Computed values

Formula	Symmetry	Functional	Volume per atom [A^3/atom]	experiment
Sc4MgHfOs4	P4/m	DFT-r2SCAN	18.3	-
LiWSbO6	R3	DFT-r2SCAN	11.2	-
hexagonal Ba₃Te₂O₉	P6₃/mmc	DFT-r2SCAN	15.4	volume = 15.19 Å³/atom (diffraction)
triclinic ZnWO₄	P1̄	r2SCAN+U	12.8	ZnWO4 (P2/c): volume = 11.03 Å³/atom (diffraction)
NF3	P63mc	r2SCAN+rVV10	13.5	-
rhombohedral K₅Ba₂Te₃	R3m	r2SCAN+rVV10	56.6	-
monoclinic BaReOs₃Si₄	Cm	BEEF-vdW	17.8	-
tetragonal LiSrO	P4/nmm	DFT-r2SCAN	18.2	-
monoclinic Cu₃Ti₂O₆	C2/m	r2SCAN+U	12.2	-
cubic NbMo	Pm3̄m	DFT-r2SCAN	16.7	-
RhTe2	R-3m	vdW-DF-cx	24.9	RhTe2 (Pa-3): volume = 22.27 Å³/atom (diffraction)
YIn2O2	R-3m	DFT-r2SCAN	20.2	-
orthorhombic CrO₂	Pbca	r2SCAN+U	9.9	CrO2 (P42/mnm): volume = 9.50 Å³/atom (diffraction)
tetragonal Y₂ReO₅	I4/m	DFT-r2SCAN	13.1	-
NiAs-type CrTe	-	DFT-r2SCAN	23.8	volume = 21.31 Å³/atom (diffraction)
hexagonal V₉ON₈	P6̄m2	DFT-r2SCAN	8.5	-